Simulation summary

crystal  space group  case  functional  volume [Å³ per atom]  measured
C2CuN2Se2  C2/m  -  rVV10  18.1  -
inverse Heusler Fe2CoSi  No. 216  +1% biaxial strain in the (001) plane  DFT (PBEsol)  10.7  -
LaBiS  P4/nmm  -2.4% biaxial strain in the (001) plane  r2SCAN meta-GGA  27.1  -
Sr6TeS4Se  No. 12  at 0.5 GPa  r2SCAN meta-GGA  29.5  -
hafnium aluminum niobium nitride HfAlNbN3  No. 164  P-3m1 order with 33% unlike pairs  PET-OMAD-S (machine-learned potential)  10.2  -
K2Mg2SbBi  No. 119  -  HSE06 hybrid DFT  32.9  -
Mg2Cd2S3Se  Cmm2  -  DFT (PBEsol)  24.4  -
Cd3GeS3Te  No. 38  -1.5% biaxial strain in the (001) plane  PET-OMAD-S (machine-learned potential)  25.1  -
cesium palladium oxide Cs2PdO2  No. 71  -  r2SCAN meta-GGA  20.5  -
intermetallic Fe4Pt3Ni2  No. 12  -  DFT (PBEsol)  12.5  -
Ag2MgSiS4  No. 31  -  DFT (PBEsol)  21.0  -
C3H6N6O5  No. 14  at 3 GPa  rVV10  8.6  C3H6N6O5 (P21/c) at ambient pressure: volume 9.64 Å³/atom (173 K, diffraction)